Calculated properties

LDA predicts that Ir$_{2}$AgZn$_{5}$ [I4/mmm, no. 139] has a theoretical E$_{gap}$ of 0.0 eV.

HSE predicts that Ruddlesden-Popper strontium orthotitanate (under +1.5% shear between [110] and [001]) has a theoretical E$_{gap}$ of 3.5 eV. As measured, Sr2TiO4 (I4/mmm) has an optical gap of 3.46 eV (from a Tauc plot for an indirect gap, at an unstated temperature, by diffuse reflectance, on a powder).

r2SCAN+SOC predicts that Li$_{3}$UO$_{4}$ [I4/mmm, no. 139] has a theoretical E$_{gap}$ of 0.8 eV.

GGA-PBEsol predicts that InAl$_{5}$P$_{3}$Sb$_{3}$ [P3m1, no. 156] ((0001) biaxial strain, ε = +0.8%) has a theoretical E$_{gap}$ of 0.0 eV.

revPBE0 predicts that chalcopyrite zinc silicon phosphide ((110) biaxial strain, ε = -1.6%) has a theoretical E$_{gap}$ of 2.5 eV. Experiment gives unstrained ZnSiP2 (chalcopyrite, I-42d) a band gap of 2.07 eV (298 K, pseudodirect, possibly indirect).

HSE gives ordered Hf$_{0.8}$Ti$_{0.2}$SeTe [P3m1, no. 156] (under uniaxial strain of +1.5% in the [1$\bar{1}$00] direction, other dimensions fixed) a theoretical E$_{gap}$ of 0.0 eV.

r2SCAN+D3(BJ) gives ordered Mo$_{0.75}$W$_{0.25}$Se$_{2}$ [Pm, no. 6] a theoretical E$_{gap}$ of 1.0 eV.

r²SCAN gives SrZrN$_{2}$ [I$\bar{4}$2d, no. 122] (6 GPa) a theoretical E$_{gap}$ of 2.7 eV.

B3LYP gives silver thiogallate [P3m1, no. 156] a theoretical E$_{gap}$ of 2.1 eV. Measurements on AgGaS2 (phase not stated) find a band gap of 2.7 eV (direct).

HSE gives TiNiAl$_{2}$ [P4/mmm, no. 123] a theoretical E$_{gap}$ of 0.0 eV.

r2SCAN+D3(BJ) gives Ge$_{2}$H$_{4}$O$_{2}$SSe [Pc, no. 7] (1 GPa) a theoretical E$_{gap}$ of 2.5 eV.

HSE06@PBE predicts that ordered Cd$_{0.25}$Zn$_{0.75}$O [Cm, no. 8] has a theoretical E$_{gap}$ of 1.9 eV. Experiment gives Cd0.25Zn0.75O (alloy, P63mc) a band gap of 2.46 eV (film, near-band-edge luminescence).

HSE06+D3(BJ) gives C$_{6}$H$_{12}$N$_{4}$O$_{8}$Si [P$\bar{1}$, no. 2] a theoretical E$_{gap}$ of 4.8 eV.

HSE gives Co$_{6}$Fe$_{3}$Al$_{2}$In [Immm, no. 71] a theoretical E$_{gap}$ of 0.0 eV.

HSE06+D3 gives CClN [I4mm, no. 107] a theoretical E$_{gap}$ of 7.1 eV.

mBEEF gives NbMo$_{5}$N$_{3}$ [P3m1, no. 156] a theoretical E$_{gap}$ of 0.0 eV.

HSE predicts that lithium metagermanate [Imm2, no. 44] has a theoretical E$_{gap}$ of 4.8 eV. Measurements on Li2GeO3 (Cmc21) find an optical gap of 6.0 eV.

HSE gives Zn$_{2}$HfPbO$_{6}$ [R3, no. 146] a theoretical E$_{gap}$ of 2.6 eV.

B3PW91 gives cinnabar cadmium telluride (under +3% shear between [11$\bar{2}$0] and [1$\bar{1}$00]) (remark: doubtful) a theoretical E$_{gap}$ of 1.2 eV. As measured, unstrained CdTe (F-43m) has a band gap of 1.45 eV (bulk).

HSE06+D3 predicts that xenon dichloride [I4/mmm, no. 139] (remark: doubtful: two programs disagree under rVV10) has a theoretical E$_{gap}$ of 4.7 eV.

HSE predicts that Nb$_{3}$GaN [Cmcm, no. 63] ((001) biaxial strain, ε = -1.6%) has a theoretical E$_{gap}$ of 0.0 eV.

HISS gives YHfPt$_{6}$ [P4/mmm, no. 123] a theoretical E$_{gap}$ of 0.0 eV.

MS-B86bl predicts that In$_{2}$SnS$_{4}$ [Cmcm, no. 63] has a theoretical E$_{gap}$ of 0.3 eV.

LDA gives ordered Pb$_{2}$ZnSe$_{1.5}$Te$_{1.5}$ [C2/m, no. 12] a theoretical E$_{gap}$ of 0.4 eV.

mBJ predicts that Gd2S3-type yttria [Pnma, no. 62] ((001) biaxial strain, ε = +1.6%) has a theoretical E$_{gap}$ of 4.1 eV. When unstrained Y2O3 (Ia-3) is measured, the band gap is 5.6 eV (approximate).

HSE predicts that ordered Zr$_{0.5}$Hf$_{0.5}$SeTe [P2/m, no. 10] has a theoretical E$_{gap}$ of 0.0 eV.

HSE predicts that MgNi$_{2}$Cl$_{6}$ [C2/m, no. 12] has a theoretical E$_{gap}$ of 4.3 eV.

r²SCAN gives Zr$_{4}$SiCdC$_{2}$ [P$\bar{6}$m2, no. 187] a theoretical E$_{gap}$ of 0.0 eV.

HSE predicts that PtPdSi2 [R3m] has a theoretical E$_{gap}$ of 0.0 eV.

HSE gives ordered Li$_{3}$As$_{0.5}$P$_{0.5}$ [P$\bar{6}$m2, no. 187] a theoretical E$_{gap}$ of 1.2 eV.

HSE06+D3 gives C$_{3}$S$_{8}$ [P$\bar{1}$, no. 2] a theoretical E$_{gap}$ of 2.5 eV.

AM05 predicts that Ti$_{5}$WPt$_{4}$ [P4/mmm, no. 123] has a theoretical E$_{gap}$ of 0.0 eV.